DFT results

At the SevenNet-l3i5 (machine-learned potential) level, Ba<sub>2</sub>Au<sub>2</sub>Sn [Immm] shows a heat of formation of -0.74 eV/atom.

Experiment gives LaZn4 (Cmcm) a formation enthalpy of -162 kJ/mol (give or take 0.031, at 298 K, by solution calorimetry in tin). At the SevenNet-l3i5 (machine-learned potential) level, LaZn4 [Cmcm] (remark: doubtful) shows a heat of formation of -0.35 eV/atom.

At the r²SCAN+SOC level, VCd3Ga3 [R-3m] shows a heat of formation of 0.04 eV/atom.

According to DFT-LDA, Cd<sub>2</sub>OS [Cm] (remark: doubtful: it includes the strain energy of another functional's geometry) has a heat of formation of -0.83 eV/atom.

At the rSCAN level, Al<sub>4</sub>As<sub>3</sub>P [Pm-3m] shows a heat of formation of -0.30 eV/atom.

At the GGA-PBEsol level, LaIrRhAs2 [P4/nmm] shows a heat of formation of -0.92 eV/atom.

According to HSE, Sn<sub>3</sub>Si<sub>11</sub>C<sub>2</sub> [P3m1] has a heat of formation of 0.38 eV/atom.

At the r²SCAN level, TaNbMoP<sub>3</sub> [Amm2] shows a heat of formation of -0.94 eV/atom.

At the DFT-LDA level, Sr<sub>2</sub>In<sub>3</sub>GaS<sub>8</sub> [P222] (remark: doubtful: it includes the strain energy of another functional's geometry) shows a heat of formation of -1.13 eV/atom.

According to PET-OMat-S (machine-learned potential), La<sub>2</sub>Zn<sub>7</sub>Ag [Amm2] has a heat of formation of -0.30 eV/atom.

At the rVV10 level, TaSiTe [P4/nmm] shows a heat of formation of -0.28 eV/atom.

As measured, SiS2 (Ibam) has a formation enthalpy of -250.6 kJ/mol, or -0.8658 eV/atom (298 K). At the HSE level, HP2-silicon(IV) sulfide (remark: doubtful: it includes the strain energy of another functional's geometry) shows a heat of formation of -0.72 eV/atom.